DFT results

With HSE06, we obtain for Mn substituting for Mg in MgAl2O4 (space group Cmcm) (1 in 6) a lattice constant a of 2.781 Å, a cell parameter along the b axis of 9.181 Å, a length of lattice vector c of 9.385 Å, a ⟨d⟩ from the doped site to its 6 NNs of 2.179 Å and a relative variation of the volume per atom of 0.843 %.
With HSE06, we obtain for the (101) face of ZrV2Ga4 (space group I4/mmm) (8.0 Å thick film) an electron work function of 4.61 eV.
With HSE06+D3, we obtain for MgAl2Se4 (space group R-3m) a theoretical minimum vertical band gap of 2.154 eV and a hole effective mass (harmonic mean over directions) of 0.780 m_0.
With PBEsol, we obtain for Al4SbTe3 (space group I4/mmm) a formation energy from the elements of -0.19 eV/atom.
Calculations on the (11-20) face of In4PAsSb2 (space group P3m1) (8.8 Å thick film) with r²SCAN+rVV10 yield an electron affinity of 3.85 eV.
With PBEsol, we obtain for the (010) face of Ga2Al2AsSb3 (space group Cm) (4.3 Å thick film) a valence band maximum below the vacuum level of 5.09 eV.
Calculations on the (100) surface of Sr2Au2Al (space group Fdd2) (8.1 Å film) with r2SCAN yield a theoretical energy band gap of 0.00 eV.
In experiments on VPt3 (I4/mmm), the formation enthalpy is -110 kJ/mol (direct synthesis calorimetry at 1473 K). Calculations on VPt3 (space group P21/m) with HSE06 (remark: doubtful: it includes the strain energy of another functional's geometry) yield a formation energy from the elements of -0.53 eV/atom.
Calculations on a Ni-on-Li substitution in a sheet of LiH2N (x_Ni = 12.5%) with PBEsol yield a net μ_spin per cell of 1 μ_B and a largest atomic spin magnetic moment of 0.785 μ_B.
With PBEsol, we obtain for the (10-10) face of YAlSi (space group P-62m) (18.1 Å thick film) a theoretical energy band gap of 0.00 eV.
With r²SCAN+rVV10, we obtain for neutral Mn on the Ta site in TaVMn2Ir2Al2 (space group P-4m2) (relative to the pure elements, supercell of 32 atoms) (remark: doubtful: it includes the strain energy of another functional's geometry) an E_f of 1.76 eV.
Experiment gives MgZn2O3 (alloy, P63mc) a band gap of 3.99 eV (film, optical transmission). Calculations on the (10-10) face of MgZn2O3 (space group P-3m1) (5.2 Å thick film) with HSE12s yield a theoretical energy band gap of 1.57 eV.
Calculations on Ag5PdAl9 (space group R3) with EAM (force field) yield an atomic volume of 19.0 A^3/atom.
Calculations on the (001) face of RbAgS3 (space group C2/c) (14.0 Å thick film) with rMS-RPBEl (remark: doubtful: it includes the strain energy of another functional's geometry) yield a surface energy γ of 0.01 J/m2.
With PBEsol, we obtain for Cs2CuAuCl2Br4 (space group I4/mmm) an atomic volume of 30.1 A^3/atom.
Calculations on I substituting for Te in Al2Se2Te (space group I41md) (1 in 8) with r2SCAN yield a net μ_spin per cell of 1 μ_B and a largest atomic spin magnetic moment of 0.153 μ_B.